Simulation summary

[DD-PBE0] BeSeO4 in I-4: theoretical VBM–CBM gap = 8.81 eV
[DSH] Ge1 Li2 O3 in #36, fixed Li₂SiO₃ cell: theoretical VBM–CBM gap = 7.86 eV; vs expt.: unstrained Ge1 Li2 O3 (Cmc21): optical gap 6.0 eV
[MGGAC] Ga3 N1 P1 Sb1 in #156, shear strain of +1.5% between the [0001] and [112̄0] directions: theoretical VBM–CBM gap = 0.00 eV
[LDA] SrCuGa2Sn in Imm2: theoretical VBM–CBM gap = 0.00 eV
[HSE06] Hf1 Se1 Te1 in #164: theoretical VBM–CBM gap = 0.00 eV
[HSE06] B19 TiAu in #51, (001) biaxial strain, ε = +0.5%: theoretical VBM–CBM gap = 0.00 eV
[PBEsol] As3 Ga1 In6 Sb4 in #8, at 2 gigapascals: theoretical VBM–CBM gap = 0.00 eV
[r2SCAN] GaAlNSb in P-4m2: theoretical VBM–CBM gap = 0.00 eV